Sc4PdZn2Ga (R-3m, rhombohedral) | r2SCAN | modulus of rigidity (G) 47.0 GPa | Young modulus 120 GPa | transverse contraction ratio 0.28 | ρ 5.51 g/cm³ | bulk modulus −V(∂P/∂V) 91.8 GPa | A_U 0.94
fcc neodymium (Fm-3m, cubic) | r2SCAN | modulus of rigidity (G) 16.7 GPa | Young modulus 43.0 GPa | transverse contraction ratio 0.29 | ρ 6.74 g/cm³ | bulk modulus −V(∂P/∂V) 33.4 GPa | A_U 1.3; vs observed: Nd (4-layer polytype, P63/mmc): Young's modulus 41.4 GPa (CRC handbook value); Nd (P63/mmc): density 6.96 g/cm³ (at STP), bulk modulus 32.7 GPa (298 K, isothermal); Nd (approximately A3 (hexagonal), P63/mmc): Poisson's ratio 0.306; Nd (hexagonal, P63/mmc): shear modulus 16.3 GPa
Cu2Ga2TeS3 (C2) | r2SCAN | modulus of rigidity (G) 35.4 GPa | Young modulus 91.7 GPa | transverse contraction ratio 0.30 | ρ 4.95 g/cm³ | bulk modulus −V(∂P/∂V) 74.8 GPa | A_U 0.79
MgTiRhGa (F-43m) | r2SCAN | modulus of rigidity (G) 54.5 GPa | Young modulus 145 GPa | transverse contraction ratio 0.33 | ρ 6.82 g/cm³ | bulk modulus −V(∂P/∂V) 142 GPa | A_U 3.7